Within DFT (r2SCAN), cotunnite-type CaH2 is found to have a cell volume per atom of 11.8 Å³ per atom. In the lab, CaH2 (Pnma) shows a volume of 12.25 Å³/atom (150 K, diffraction).
NaOsAlH6 in F-43m was studied in r2SCAN+rVV10, where its cell volume per atom equals 7.7 Å³ per atom.
Within DFT (r2SCAN), GdMnOsH6 in F-43m is found to have a cell volume per atom of 9.2 Å³ per atom.
ScCdRbSe3 in Cmcm, orthorhombic was studied in r2SCAN+rVV10, where its cell volume per atom equals 27.7 Å³ per atom.
Within DFT (r2SCAN), BeZnGeO4 in Pnma, orthorhombic is found to have a cell volume per atom of 9.3 Å³ per atom.
Within DFT (r2SCAN), Be7SiN6 in Pc, monoclinic is found to have a cell volume per atom of 7.2 Å³ per atom.
Cu2As3P in Pc, monoclinic was studied in DFT (r2SCAN), where its cell volume per atom equals 18.6 Å³ per atom.
BaNi2Ge2 in Pnma was studied in DFT (r2SCAN), where its cell volume per atom equals 20.6 Å³ per atom.
Within vdW-DF-cx, NbSCl in P6_3mc, hexagonal is found to have a cell volume per atom of 19.1 Å³ per atom.
KAl(CN2)2 in I-42d was studied in DFT (r2SCAN), where its cell volume per atom equals 15.7 Å³ per atom.
Within r2SCAN+rVV10, AgLiBr2 in R-3m, rhombohedral is found to have a cell volume per atom of 22.1 Å³ per atom.
SnAsBr in P3m1 was studied in r2SCAN+rVV10, where its cell volume per atom equals 31.8 Å³ per atom.
Au2NaKH6 in Cmme, orthorhombic was studied in DFT (r2SCAN), where its cell volume per atom equals 13.1 Å³ per atom.
Within r2SCAN+rVV10, SO2Cl2 in Fdd2, orthorhombic is found to have a cell volume per atom of 20.7 Å³ per atom.
Cr2CN in P-6m2, hexagonal was studied in DFT (PBEsol), where its cell volume per atom equals 7.9 Å³ per atom.
Os2LaGeSi in P4/nmm, tetragonal was studied in r2SCAN+rVV10, where its cell volume per atom equals 18.2 Å³ per atom.
Within r2SCAN+rVV10, BaCsAs in P4/nmm, tetragonal is found to have a cell volume per atom of 44.3 Å³ per atom.
Within r2SCAN+rVV10, AlBrCl in C2/m is found to have a cell volume per atom of 29.0 Å³ per atom.
Mg7Pt8Zn2Ge8 in R3m was studied in DFT (r2SCAN), where its cell volume per atom equals 17.9 Å³ per atom.
Within r2SCAN+rVV10, CsSrI3 in R-3c is found to have a cell volume per atom of 49.6 Å³ per atom.
Na2GeSe3 in Cmc2_1, orthorhombic was studied in r2SCAN+rVV10, where its cell volume per atom equals 28.3 Å³ per atom.
InMgLi in P3m1, trigonal was studied in DFT (r2SCAN), where its cell volume per atom equals 20.7 Å³ per atom.
Within r2SCAN+rVV10, BeKBO3 in Cc, monoclinic is found to have a cell volume per atom of 13.3 Å³ per atom.
HfBa3S5 in I4/mcm, tetragonal was studied in r2SCAN+rVV10, where its cell volume per atom equals 28.8 Å³ per atom.